| crystal | space group | system | theory | remark | result | experiment |
|---|---|---|---|---|---|---|
| Zn2SeTe | P-4m2 | neutral Se-on-Te antisite, 32-atom cell, from the pure elements | PBE | doubtful: it includes the strain energy of another functional's geometry | energy of formation -0.7 eV | - |
| monoclinic Pd1 Si2 Ti1 | P2_1/m, No. 11 | (010) facet, t_film = 5.3 Å | PBE | - | electron work function 4.4 eV | - |
| orthorhombic Cd1 O4 Si1 Zn1 | I2_12_12_1, No. 24 | substitutional Al impurity at the Si site, site fraction 1/4 | PBE+D3 | - | calculated maximum bandgap in the neighbourhood of the Fermi energy 2.126 eV; calculated energy gap between occupied and unoccupied states 0.000 eV | - |
| rhombohedral ordered Cd0.5Hg0.5S | R3m, No. 160 | (11-20) facet, t_film = 10.5 Å | PBE0@PBE | - | E_vac − E_VBM 6.8 eV | - |
| triclinic ordered Hf0.5Ti0.5Si0.5Ge0.5 | P1, No. 1 | neutral Ge vacancy defect (next to 3 Hf, 2 Si and 4 Ti), 32 atoms per supercell, pure elements as reference | PBE | doubtful: it includes the strain energy of another functional's geometry | energy of formation 1.9 eV | - |
| ScAlIn2O6 | R3 | - | PBEsol | - | effective mass of electrons 0.30 m0 | - |
| trigonal As2 Hg1 O6 | P-31m, No. 162 | (11-20) facet, t_film = 5.0 Å | PBE | - | nearest-neighbor distance averaged over all atoms 1.809 Å; slab thickness between the outermost nuclei 4.011 Å; shortest interatomic distance 1.743 Å | - |
| orthorhombic ordered Ta0.25Nb0.75N | Pmm2, No. 25 | neutral Nb vacancy defect (site 1 of 3), 32 atoms per supercell | LDA | - | mean density of states in a window of roughly ±0.4 eV centred on EF 0.262 states/eV per atom | - |
| tetragonal Cu1 O1 | P4_2/mmc, No. 131 | - | PBE | doubtful: it includes the strain energy of another functional's geometry | formation enthalpy -0.6 eV/atom | Cu1 O1 (tenorite, C2/c): formation enthalpy -37.6 kcal/mol (298 K) |
| orthorhombic Si4 Ta1 Ti1 | F222, No. 22 | (110) facet, t_film = 6.3 Å | PBE | - | electron work function 4.2 eV | - |
| monoclinic ordered SnS1.25Se0.75 | Cm, No. 8 | nanosheet, 1-layer slab | PBE+D3(BJ) | doubtful | E_vac − E_VBM 6.1 eV | - |
| hexagonal Au5 K1 | P6/mmm, No. 191 | substitutional Sr impurity at the K site, site fraction 1/6 | PET-MAD-S 1.6 (machine-learned potential) | - | ΔE_sub -1.5 eV | - |
| Ta5NbC3 | Cm | V substituting for Ta (site 1 of 5), 10% V | r2SCAN | - | mean density of states in a window of roughly ±0.4 eV centred on EF 0.289 states/eV per atom | - |
| CuAu-type LiBi | - | (110) facet, t_film = 14.2 Å | LDA | - | mean density of states in a window of roughly ±0.2 eV centred on EF 0.430 states/eV per atom | - |
| In2Ga4P3As3 | P1 | - | PBEsol | - | isotropic aggregate VS 2.847 km/s; Debye temperature from elastic constants 331.3 K | - |
| orthorhombic Ca1 F2 | Pnma, No. 62 | (001) facet, t_film = 13.9 Å | PBE0@PBE | - | CBM depth below vacuum 0.7 eV | - |
| orthorhombic C1 Hf1 K4 S6 | Imm2, No. 44 | - | optB86b-vdW | - | calculated direct gap Eg,dir 2.127 eV | - |
| NbSSe | P-3m1 | W substituting for Nb, 1 in 8 | PBEsol | doubtful: it includes the strain energy of another functional's geometry | ΔE_sub 0.9 eV | - |
| rhombohedral Pd2 Sc1 Sn2 Ta1 | R3m, No. 160 | (11-20) facet, t_film = 4.5 Å | PBE | - | E_vac − E_VBM 4.1 eV | - |
| LuBiV2O8 | I-4 | - | PBE | - | formation enthalpy -2.5 eV/atom | - |
| body-centered cubic Ta | - | (111) facet, t_film = 4.8 Å | EAM (force field) | - | surface energy per unit area 2.6 J/m^2 | Ta (Im-3m): mean surface energy 2.5 J/m² (solid at melting point) |
| tetragonal Ag1 W4 | I4/mmm, No. 139 | - | EAM (force field) | - | min. optical phonon freq. at Γ (imag. as negative) 105.4 cm^-1 | - |
| tetragonal Ge2 Hf1 Ni2 Pd1 | P4mm, No. 99 | - | MS2 | - | mean density of states in a window of roughly ±0.4 eV centred on EF 0.829 states/eV per atom | - |
| face-centered cubic Ir | - | neutral interstitial Ir, 27 atoms per supercell, pure elements as reference | PBEsol | - | energy of formation 11.8 eV | - |
| delta-GaSe | P63mc | sheet, 2 layers | SCAN | - | E_vac − E_VBM 5.7 eV | GaSe (P-6m2): ionisation energy 5.4 eV (ultraviolet photoemission in ultrahigh vacuum) |
| Co1 Fe1 | - | film, in (110) orientation,, around 10 angstroms thick, outermost iron swapped out for hafnium | r2SCAN | - | mean density of states in a window of roughly ±0.2 eV centred on EF 0.375 states/eV per atom; near-EF spin polarization 6.95 %; largest atomic spin magnetic moment 3.102 Bohr magnetons | - |
| Nb2OC | Imm2 | neutral Nb vacancy (next to 4 C and 2 O), 36-atom cell | PBEsol | doubtful: the moment doesn't fit the electron count, so bands are partly filled on this k-mesh | total spin moment per cell 0.661 Bohr magnetons; largest atomic spin magnetic moment 0.037 Bohr magnetons | - |
| rhombohedral ordered Sn0.2Ge0.4Si0.4 | R3m, No. 160 | - | PBE | - | formation enthalpy 0.1 eV/atom | - |
| monoclinic ordered Ga0.6Al0.4N | Cm, No. 8 | - | PBEsol | - | hole conductivity effective mass (directional harmonic mean) 0.492 m0 | - |
| rhombohedral C2 Cr1 Ti1 | R-3m, No. 166 | (11-20) facet, t_film = 7.3 Å | r2SCAN | - | surface energy per unit area 3.0 J/m^2 | - |
| NbSiC2 | P3m1 | (11-20) surface, 6.4 Å film | PBE | - | surface energy per unit area 1.9 J/m^2 | - |
| rocksalt PbSe | Fm-3m, No. 225 | substitutional As impurity at the Se site, site fraction 1/16 | TPSS | - | calculated energy gap between occupied and unoccupied states 0.000 eV | - |